DFT results

crystal & symmetry & system & method & result & expt. \\
\hline
Zn5AuCa2 & #63 & (010) surface & r²SCAN & workfunction 3.25 eV & - \\
Sn2MgO3 & #148 & (0001) surface & r²SCAN & ionization potential (IP) 4.82 eV & - \\
Ag2InGaTe2Se2 & C2 & - & HSE06 & HSE06 hole complexity factor 0.8; minimum effective mass of holes over all directions at the HSE06 level 0.48 m_0; largest eigenvalue of the HSE06 hole effective mass tensor 0.74 m_0; min[E_VB1(k) − E_VB2(k)] for the top two valence bands near the VBM (HSE06) 0.06 eV; assured hole Fermi surface complexity factor (HSE06) 0.8; assured hole density-of-states effective mass (HSE06) 0.50 m_0 & - \\
Fe9Ti2Er & #166 & - & r²SCAN & bulk modulus B_0 144 GPa & - \\
MgHg4Te5 & I-4 & - & HSE06 & calculated VBM–CBM gap 0.57 eV & - \\
Ni5B2 & #15 & (31-1) surface, spin-unpolarized & RPBE & surface formation energy 2.16 J/m2 & - \\
Tc2TiSb & #225 & - & PBEsol & net magnetization 0.00 μB per atom & - \\
CdBeSi2P4 & #82 & - & NEVPT2 & Co²⁺ ⁴A_2 → ⁴T_1(F) transition energy 1.141 eV; ⁴T1(P) crystal-field transition energy of divalent cobalt 2.50 eV & - \\
Ba3ScCO3F7 & #63 & - & HSE06 & calculated E_g (direct) 7.20 eV; calculated band gap with SOC 7.16 eV; mass per unit volume 4.62 g/cm³; energy relative to competing phases -1 meV per atom & - \\
Pd3CaSr2O6 & #69 & - & r²SCAN & average volume per atom 14.7 Å3/atom & - \\
In7ScLa24O48 & #8 & - & r2SCANh & net magnetization 0.00 μB per atom & - \\
2H-LiNbS2 & P63/mmc & - & r²SCAN & average volume per atom 15.8 Å3/atom & volume 15.49 Å³/atom (diffraction) \\
ZnCd2O3 & #44 & - & r²SCAN & calculated VBM–CBM gap 0.23 eV & - \\
CsTe4Se2 & #1 & - & r2SCAN+rVV10 & modulus of rigidity 7 GPa; Young's modulus of elasticity 17 GPa & - \\
HfGe2O6 & #15 & - & r²SCAN & mass per unit volume 5.52 g/cm³; energy relative to competing phases 72 meV per atom; crystal binding energy relative to isolated atoms 5.87 eV/atom & - \\
Mg2In2Te5 & P-3m1 & neutral Mg vacancy, Mg-rich & r²SCAN & formation enthalpy 3.34 eV & - \\
CuMn8Sr8Na7H48 & #44 & (100) surface & r²SCAN & surface formation energy 0.45 J/m2 & - \\
La2InTe & Cmcm & - & r²SCAN & ΔH_f -1.25 eV/atom & - \\
Ca3CuNi4(SO4)8 & P-1 & (10-1) surface & r2SCAN+U & surface formation energy 0.56 J/m2 & - \\
Sr3Ga2O6 & I4/mmm & - & r²SCAN & single-particle level of the hole polaron measured from the VBM 0.86 eV; self-trapping energy of the hole polaron 0.25 eV & - \\
MnNi4Zn3 & P4/mmm & - & r²SCAN & average volume per atom 11.7 Å3/atom & - \\
CuPt-ordered Ga0.5Al0.5As & - & - & r2SCAN+rVV10 & ΔH_f -0.52 eV/atom & - \\
Mg3Na2Br8 & #166 & - & r²SCAN & bulk modulus B_0 23 GPa & - \\
AgSrAsO4 & #63 & - & HSE06 & calculated E_g (direct) 4.13 eV; mass per unit volume 5.17 g/cm³; energy relative to competing phases 11 meV per atom & - \\
ScNiSi & Pnma & - & r2SCAN+rVV10 & bulk modulus B_0 146 GPa & - \\
Mo8TiSc7Ba16O48 & #42 & - & r2SCAN+U & largest local moment 1.02 Bohr magnetons; volume magnetization μ_0M 0.10 T; energetic preference for ferromagnetism over the lowest-lying alternative ordering 2 meV per magnetic atom & - \\
bcc Ba & - & - & r2SCAN+rVV10 & net magnetization 0.00 μB per atom & - \\
AlTeI & #14 & (101) surface & r2SCAN+rVV10 & surface formation energy 0.22 J/m2 & - \\
KUVO6 & P21/c & - & r²SCAN & net magnetization 0.00 μB per atom & - \\
Ag5La4Ba & #123 & (001) surface & RPBE & ΔE_S (RPBE) -2.593 eV & - \\
MoSn8Pb27Te36 & #25 & - & r2SCAN+rVV10 & mass per unit volume 7.75 g/cm³; energy relative to competing phases 34 meV per atom; crystal binding energy relative to isolated atoms 3.29 eV/atom; density of states at the Fermi level 0.09 per eV per atom & - \\
GdMnAl4 & Pmma & - & r²SCAN & mass per unit volume 4.96 g/cm³; energy relative to competing phases 57 meV per atom; crystal binding energy relative to isolated atoms 3.96 eV/atom; density of states at the Fermi level 0.34 per eV per atom & - \\